trigonal GeSb4Te7: calculated and measured properties

Lattice constant a
- measured: 4.21 Å (hexagonal)
- measured: 4.25 Å (trigonal)
- measured: 4.24 Å (hexagonal layered 12-layer stack, powder X-ray diffraction)
- measured: 4.23 Å (trigonal layered 147 phase, single crystal, 300 K, powder XRD)
- calculated, DFT-PBE: 4.32 Å
- calculated, r2SCAN+rVV10: 4.273 Å
- calculated, rVV10: 4.378 Å
- calculated, rev-vdW-DF2: 4.304 Å

Lattice constant c
- measured: 23.65 Å (hexagonal)
- measured: 23.82 Å (trigonal layered 147 phase, single crystal, 300 K, powder XRD)
- calculated, DFT-PBE: 24.36 Å
- calculated, r2SCAN+rVV10: 24.09 Å
- calculated, rVV10: 23.94 Å
- calculated, rev-vdW-DF2: 23.65 Å